Computed values

1. Pb2Cd(BO3)2 in R-3: vdW-DF3-opt2 mean atomic volume 15.3 Å³/atom
2. KTl2InCl4 in Fmm2: r2SCAN+rVV10 calculated minimum direct energy gap 1.66 eV
3. zinc hypophosphite (Zn(H2PO2)2) in Pmma: r2SCAN+rVV10 volumetric mass density 2.63 g/cm3, energy above the convex hull of competing phases 47 meV atom⁻¹, energy of cohesion 3.91 eV atom⁻¹
4. ZrGeTe in P4/nmm, non-spin-polarized: r2SCAN+rVV10 formation enthalpy -0.92 eV atom⁻¹
5. (103)-oriented AcRh2Ge2 surface in I4/mmm: r2SCAN meta-GGA surface energy γ 1.05 J m-2
6. thallium metavanadate (TlVO3) in Pbcm: r2SCAN+rVV10 volumetric mass density 6.25 g/cm3, energy above the convex hull of competing phases 5 meV atom⁻¹, energy of cohesion 5.28 eV atom⁻¹ [experiment: density 6.09 g/cm³ (290 K)]
7. Hg in 1000 nm of Ga19In17N36, doped to 3e16 cm⁻³: drift-diffusion with HSE06 capture coefficients and PBE+U band edges corrected to HSE06 Voc 1.34 V
8. 650 °C-grown WS2 + 50% WSe2 alloy (anion share 0.3, Nb dopant at 10^20.66 atoms/cm³): VASP (PBEsol with hybrid band edges) (remark: an upper limit) log10 of the compensating charge density in e/cm³ 12
9. ThSnSe3 in Pnma: r2SCAN+rVV10 mean atomic volume 28.1 Å³/atom
10. (101)-oriented ScCuSi surface in Pnma: r2SCAN meta-GGA (remark: on (101), nearest to Cu) EFS(CH4 dissociation, adjacent fragments, r²SCAN) -0.86 eV
11. B2SeS in R3m: rev-vdW-DF2 net magnetization 0.00 Bohr magnetons per atom
12. LiSr4N2I3 in R-3m: r2SCAN+rVV10 formation enthalpy -1.35 eV atom⁻¹
13. PaRu3B in Pm-3m: r2SCAN meta-GGA mean atomic volume 14.5 Å³/atom
14. perovskite potassium magnesium trifluoride: HSE06 hybrid DFT calculated band gap Eg 9.66 eV
15. Ra2BaZrO5 in P4/mmm: r2SCAN meta-GGA volumetric mass density 7.42 g/cm3, energy of cohesion 5.90 eV atom⁻¹
16. matlockite-type strontium fluorobromide in P4/nmm: r2SCAN meta-GGA high-frequency dielectric constant ε∞ (r2SCAN) 3.03
17. (110)-oriented ordered Mg0.5Cd0.5Pt3 surface in Fm-3m: DFT (PBE) surface energy γ 1.44 J m-2
18. ordered ThNI0.5Cl0.5 in P4mm, face: (0 0 1): r2SCAN+rVV10 area fraction of {001} facets in the Wulff shape 69 %
19. 0.5 µm of In4AsP3, doped to 1e15 cm⁻³: VASP (mBJ) breakdown voltage VB 24.5 V, log10 tunnel current at BV -10 A/cm², impact-ionization threshold energy of electrons Eth,e 3.18 eV, electron vd at breakdown 0.503 10⁷ cm/s
20. BaBeSe2 in C2/c: HSE06 hybrid DFT calculated band gap Eg 2.96 eV
21. HfCo2Ge2 in I4/mmm: r2SCAN meta-GGA formation enthalpy -0.33 eV atom⁻¹
22. RbAlSi in P4/nmm: r2SCAN meta-GGA volumetric mass density 2.87 g/cm3, energy above the convex hull of competing phases -30 meV atom⁻¹, energy of cohesion 3.12 eV atom⁻¹, D(EF) 0.16 per eV per atom
23. YSb2O4Cl in P4/mmm: r2SCAN+rVV10 volumetric mass density 5.83 g/cm3, energy above the convex hull of competing phases 19 meV atom⁻¹, energy of cohesion 5.11 eV atom⁻¹
24. CaBeO2 in I-42d, point defect H_i: r2SCAN meta-GGA interstitial hydrogen binding energy -2.04 eV, relaxation volume of one H interstitial 25.4 Å3, net cell magnetic moment change ΔM for one added H atom 1 μ_B
25. Tc2H in P-3m1: r2SCAN+rVV10 mean atomic volume 10.0 Å³/atom
26. ThPd2Si2 in I4/mmm: r2SCAN meta-GGA formation enthalpy -0.96 eV atom⁻¹
27. Si, doped with 10^20.37 cm⁻³ Ga, grown at 1200 °C with 10^0 bar of hydrogen, annealed at 600 °C: HSE (25% exact exchange in Si, 33% in Ge) acceptor ionisation energy 0.0513 eV
28. Si: the Si(001) surface with 1 B, 1 Cl and 2 H added, structure be9c77: our DFT code (PBEsol) energy change from the start -0.23 eV
29. Tl impurity in Ag at 370 °C and +0.2 GPa: PBEsol energies in the five-frequency model (remark: positive pressure is hydrostatic tension) impurity diffusion activation energy 1.62 eV
30. K2NaAlO3 in Cmme, site: K: an estimate of Eu²⁺'s light (r2SCAN+U ΔSCF and a learned potential's force constants, scaled to measurement) estimated Eu²⁺ 5d–4f emission energy 2.02 eV
31. tantalum oxynitride (TaON) in C2/m: r2SCAN+rVV10 mean atomic volume 13.4 Å³/atom [experiment: volume 13.51 Å³/atom (diffraction)]
32. WS2 doped to 10^20.5 cm⁻³ with niobium, grown at 1100 °C in 10^−3.5 bar of hydrogen with the anion chemical potential a fraction 0.75 of the way from the anion-poor to the anion-rich limit, and subsequently annealed at 425 °C: our DFT code (r2SCAN) (remark: hydrogen from H2 or its compound with the anion, whichever gives it the lower chemical potential) log₁₀(p/cm⁻³) 20.50, log₁₀ of the solute saturation concentration in cm⁻³ 20.84, supersaturation Δμ -0.254 eV